With r2SCAN, we obtain for Zr3B4 (space group Immm) a length of lattice vector a of 3.212 Å, a b lattice parameter of 3.553 Å and a c-axis length of 14.89 Å.
With r2SCAN, we obtain for substitutional arsenic on the sulfur site (As_S) in Pb4SnSSe4 (space group R3m) (1 in 4) a length of lattice vector a of 4.301 Å, a c-axis length of 53.06 Å, an average distance from the dopant site to its 6 nearest neighbors of 2.947 Å and a relative change in volume per atom of -0.382 %.
With PBEsol, we obtain for Ca4N2BrI (space group R-3m) a wavenumber of the lowest-lying optical phonon at the Brillouin zone centre (negative if imaginary) of 57.55 1/cm.
Calculations on Ba2ZrTiO6 (space group P4mm) with HSE06 yield a computed largest gap near EF of 3.937 eV and a computed gap between the highest occupied and lowest unoccupied levels of 3.937 eV. Experiment gives Ba2ZrTiO6 (alloy, Pm-3m) a band gap of 3.3 eV (diffuse reflectance).
Calculations on MnFeCo6Ni6 (space group P-6) with HSE06 (remark: doubtful: it includes the strain energy of another functional's geometry) yield a formation energy from the elements of -0.10 eV per atom.
Calculations on LiCo2Si (space group Fm-3m) with PBEsol yield a length of lattice vector a of 5.404 Å, a density ρ of 6.436 g/cm3, a mean distance to the closest neighbouring atom of 2.340 Å and a mean bond length at the Li site for 8-fold coordination of 2.340 Å.
Calculations on Fe3Co2NiGe3 (space group Amm2) with PBEsol yield a density of states within about 0.4 eV of the Fermi energy of 0.923 states/eV per atom, an electron spin polarization in an energy window around EF of -67.21 % and a maximum local spin moment of 2.385 μB.
With HSE06, we obtain for InGa3AsSb3 (space group Cm) a density of states within about 0.2 eV of the Fermi energy of 0.348 states/eV per atom.